Formula	Space group	System	Method	Remark	Result	experimental value
Cu₂MgSiSe₃S	Pmn2₁, #31	-	the study of doping limits (r2SCAN, against HSE06's band edges)	-	p-type doping limit above the valence-band top 0.19 eV; n-type doping limit below the conduction-band bottom 1.45 eV	-
Hf₃₆CuSn₁₈P₁₇	P3̄m1, #164	-	GGA-PBEsol	-	volume 20.0 Å³ per atom	-
β-W	-	(1 0 0) surface plane	r²SCAN	on (100), with the saddle 0.72 eV below the gas	barrier to splitting gaseous H2O in r2SCAN 0.00 eV	-
Ag₃SnTe₃	R3̄, #148	-	r²SCAN	-	net magnetic moment 0.00 μB per atom	-
SrLa₂O₄	Fd3̄m, #227	-	HSE	-	complexity factor of the electrons in HSE06 1; electron mass in HSE06, in the lightest direction 0.49 mₑ; electron mass in HSE06, in the heaviest direction 0.49 mₑ; least vertical distance from the electrons' band to the next, near its edge, in HSE06 0.12 eV; assured complexity factor of the electrons in HSE06 1; assured density-of-states mass of the electrons in HSE06 0.48 mₑ	-
Zr₃AlN	Cmcm, #63	(1 3 0) surface plane	RPBE	-	adsorption energy of CO by RPBE -2.40 eV	-
La₂Pd₃In₄	Pnma, #62	-	r²SCAN	-	computed band gap 0.00 eV	-
SrLuCuS₃	Cmcm, #63	-	r²SCAN	-	volume 21.1 Å³ per atom	volume 21.15 Å³/atom (298 K, diffraction)
CaThBr₆	Pmma, #51	-	HSE	-	computed least direct gap 3.26 eV	-
TlSb₁₅Br₄₈	Cm, #8	-	HSE06+D3	-	formation energy -0.61 eV per atom	-
HfNbNi₆	Pmm2, #25	-	r²SCAN	-	density 10.48 g/cm³; energy above competing phases 36 meV/atom; cohesive energy 5.44 eV/atom; states at Fermi level 0.60 per eV per atom	-
SnSi7	P-43m	-	r2SCAN+rVV10	-	density 3.03 g/cm³; energy above competing phases 78 meV/atom; cohesive energy 4.57 eV/atom	-
Mg₅NbRh₆	P3̄m1, #164	-	r²SCAN	-	net magnetic moment 0.00 μB per atom	-
SrGaAsO	P63mc	-	r²SCAN	-	density 4.97 g/cm³; energy above competing phases -87 meV/atom; cohesive energy 4.39 eV/atom	-
LiCaAs	Pnma, #62	-	HSE	-	computed band gap 1.83 eV	-
Cu₂SiTe₃	Imm2, #44	-	r2SCAN+rVV10	-	elongation of the equilibrium shape 1.05; flatness of the equilibrium shape 1.05; share of the equilibrium shape on its main form of face 21 %; mean surface energy of the equilibrium shape 0.499 J/m²; formation energy of a 5 nm particle 0.014 eV per atom; sphericity of the equilibrium shape 0.94	-
Hg2CdTe3	Cc	interstitial H	a hydrogen-like model (on r2SCAN+rVV10's band mass)	a hydrogen-like estimate	defect's deepest level, from the nearer band edge 0.00 eV; defect's donor level, below the conduction-band bottom 0.00 eV	-
ScHf₂N₂	Immm, #71	-	GGA-PBEsol	-	bulk modulus 178 GPa	-
Gd₃Ga₅O₁₂	Ia3̄d, #230	-	BEEF-vdW	-	density 6.77 g/cm³; energy above competing phases -43 meV/atom	density 7.05 g/cm³ (garnet, synthetic, specific gravity)
Ca4Ta2O9	P-3c1	-	the study of doping limits (r2SCAN, against HSE06's band edges)	-	n-type doping limit below the conduction-band bottom 1.13 eV; p-type doping limit above the valence-band top 1.55 eV	-
Ti₂V₂C₃	R3̄m, #166	-	r²SCAN	-	net magnetic moment 0.00 μB per atom	-
Mg₂Sn₂Sb₃P	C2, #5	-	r2SCAN+rVV10	-	energy of the cheapest swap of two unlike atoms 0.64 eV	-
LaCuAl₃	I4mm, #107	(1 0 0) surface plane	r²SCAN	-	surface energy 1.36 J/m²	-
Sc₄Sb₃Se	Cmmm, #65	-	r²SCAN	-	shear modulus 45 GPa; Young's modulus 113 GPa	-
YFe₄Ge₂	P4₂/mnm, #136	-	r²SCAN	-	largest atomic moment 2.70 μB; magnetisation 1.09 T; size of the spin polarisation at Fermi level 31 %; lead of parallel spins over the best other order 40 meV per magnetic atom	YFe4Ge2 (Pnnm): ordered moment 0.63 μB (polycrystal, for Fe, 1.5 K, neutron powder diffraction)
ZrTiO₄	P2₁2₁2, #18	(1 1 1) surface plane, on: cation	r²SCAN	-	adsorption energy of NH3 on a metal or metalloid ion -1.48 eV	-
chalcopyrite-type ZnGeP₂	-	-	r²SCAN	-	electron mass in the lightest direction 0.32 mₑ; electron mass in the heaviest direction 0.48 mₑ; electrons' distance to the next band at their edge 0.36 eV; electrons' least distance to the next band, among the states near their edge 0.00 eV; distance from the electrons' edge to the other spin's 0.00 eV; hole mass in the lightest direction 0.37 mₑ	hole mass 0.5 m_e (chalcopyrite)
Ti₆Si₂B	P6̄2m, #189	(101̄0) surface plane	GGA-PBEsol	-	surface energy 2.62 J/m²	-
V₆SiC₃	P2₁/m, #11	(2 0 1̄) surface plane	r²SCAN	-	work function 4.30 eV	-
TiW2Re	Immm	(015) surface	r²SCAN	-	work function 4.11 eV	-
Tl2ThTe3	C2/m	I on Te's site	derived from HSE06, and from the study of a defect (r2SCAN, against HSE06's band edges, with one trapped carrier's self-interaction removed)	-	formation energy of the ionised donor at the conduction-band bottom 1.23 eV	-
FeB-type HfB	Pnma	-	r²SCAN	-	bulk modulus 204 GPa	-